DFT results

| Crystal | Symmetry | Case | Method | Remark | Result | expt. |
|---|---|---|---|---|---|---|
| In2Ni3PtZr2 | P-4m2 | - | r2SCAN | - | V/N 16 A^3/atom | - |
| ReS4Sn | C2/m | - | HSE06 | - | average DOS within approximately ±0.2 eV of the Fermi level 0.141 states/eV per atom; spin polarization ratio near the Fermi energy 54.32 %; max. atomic spin moment m_s 2.023 μB | - |
| Al3GaMn3O12Y | R-3 | ↑↑↓ spin order | r2SCAN | - | calculated band gap E_g 2.8 eV | - |
| Ag2Au2Ga | P4/mbm | -3% axial strain in the [110] direction | PBEsol | doubtful | total energy per atom referenced to zero strain 5.108 meV atom⁻¹ | - |
| As5B2In3 | Imm2 | -1.5% equibiaxial strain in (100) | r2SCAN | - | total energy per atom referenced to zero strain 5.869 meV atom⁻¹; average in-plane normal stress (+ tensile, − compressive) -2.863 GPa | - |
| GeC2O4 | C2/c | - | r2SCAN+rVV10 | - | average distance from the Ge site to its 4 nearest neighbors 2.115 Å | - |
| HoNaO2 | C2/m | 50% unlike-species pairs, P2/m ordering | HSEsol | - | max. atomic spin moment m_s 3.954 μB; total-energy difference E − E(ordered R-3m) 0.000 meV atom⁻¹ | - |
| Co3Pt8 | C2/m | - | r2SCAN | doubtful: it includes the strain energy of another functional's geometry | heat of formation -0.1 eV/atom | - |
| SnTiSe4 | P-42c | at 4.5 GPa | PET-OMat-S (machine-learned potential) | - | V/N 26 A^3/atom | - |
| FeIr3 | Pm-3m | +2.25% uniaxial strain along [110] | PBEsol+DMFT | - | largest local d moment surviving at long times in the paramagnet 0.933 μB; maximum instantaneous local moment of a d shell 2.086 μB; mass enhancement factor 1.482 | - |
| C4H10N2O4 | P2_1/c | - | r2SCAN+D3(BJ) | - | unit-cell edge length a 3.598 Å; unit-cell parameter b 7.992 Å; lattice constant c 11.35 Å; density 1.530 g/cm³; mean nearest-neighbor separation 1.112 Å; conventional unit-cell parameter β 93.45 degrees | - |
| Ba2La2O5 | P4/mmm | - | HSE06 | - | density 5.707 g/cm³; mean nearest-neighbor separation 2.468 Å; unit-cell edge length a 4.607 Å; lattice constant c 8.669 Å; average distance from the La site to its 5 nearest neighbors 2.317 Å | - |
| Co2Pt | C2/m | spins up-up-down-down | r2SCAN+SOC | - | calculated band gap E_g 0.0 eV | - |
| BaNdPt4 | F-43m | - | r2SCAN | - | average DOS within approximately ±0.2 eV of the Fermi level 1.120 states/eV per atom; spin polarization ratio near the Fermi energy 37.57 %; max. atomic spin moment m_s 2.934 μB | - |
| ordered Li0.5Na0.5TaO3 | Amm2 | - | PBEsol | without LO-TO splitting | highest-frequency Γ mode without LO–TO splitting 906 cm^-1 | - |
| Zr5RuFe4 | P4/mmm | on the lattice of Ti5RuFe4 | PBEsol | - | mean nearest-neighbor separation 2.541 Å; mean radius of the first coordination shell around the zirconium site 2.646 Å | - |
| As2O6Ra | P-31m | +0.8% axial strain in the [1-100] direction | SOGGA | - | calculated band gap E_g 3.2 eV | - |
| Co2Cu5Ni5 | C2/m | +0.75% biaxial strain in the (001) plane | PET-OMat-S (machine-learned potential) | - | V/N 11 A^3/atom | - |
| Ca2SrTe3 | C2/c | - | HSE06 | - | total-energy difference E − E(ordered Immm) -0.334 meV atom⁻¹ | - |
| ScHf5N4 | C2/m | - | r2SCAN | - | heat of formation -1.7 eV/atom | - |
| Li2MgS2SiTe2 | C2 | - | PET-OMat-S (machine-learned potential) | - | G_VRH 14.63 GPa; E_Hill 38.41 GPa; polycrystalline Poisson's ratio ν (Hill average) 0.313; isotropic aggregate V_P 4.090 km s⁻¹; aggregate shear-wave velocity V_S 2.135 km s⁻¹; elastic-constant Debye temperature T_D 243.4 K | - |
| Cu4PbS4Se2Sn | Cm | - | r2SCAN | - | calculated band gap E_g 0.0 eV | - |
| Cs2NaRhF6 | Fm-3m | - | PBEsol | - | heat of formation -2.4 eV/atom | - |
| In2LuNi | Cmcm | (001)-plane biaxial strain: +2.4%, cell clamped out of plane | SG4 | - | calculated band gap E_g 0.0 eV | - |
| In2AlP2Sb | P-3m1 | - | PET-OMat-S (machine-learned potential) | - | elastic tensor component C44 29.88 GPa; polycrystalline Poisson's ratio ν (Hill average) 0.332; isotropic aggregate V_P 4.242 km s⁻¹; aggregate shear-wave velocity V_S 2.127 km s⁻¹; elastic-constant Debye temperature T_D 253.8 K | - |
| GeS | P21/m | - | r2SCAN+rVV10 | - | calculated band gap E_g 0.2 eV | GeS (Pnma): band gap = 1.7 eV (approximate value) |
| ordered Y3Sc0.5Ga0.5N4 | P2/m | -3% equibiaxial strain in (001) | PBEsol | - | V/N 13 A^3/atom | - |
| MgNZr2 | Cmcm | - | r2SCAN | - | V/N 18 A^3/atom | - |
| C27H22N2O | P-1 | - | rVV10 | - | V/N 9 A^3/atom | volume = 9.21 Å³/atom (110 K, diffraction) |
| As2BaPd2 | C2/m | under 3 GPa | r2SCAN | doubtful | average DOS within approximately ±0.2 eV of the Fermi level 0.417 states/eV per atom | - |
| RaAg2SiS4 | I222 | - | mBEEF | - | average electron effective mass 0.31 m0 | - |
| rhombohedral S | R-3 | at 0.5 GPa | LDA | - | calculated smallest valence-to-conduction band gap at the same k-point 2.083 eV | - |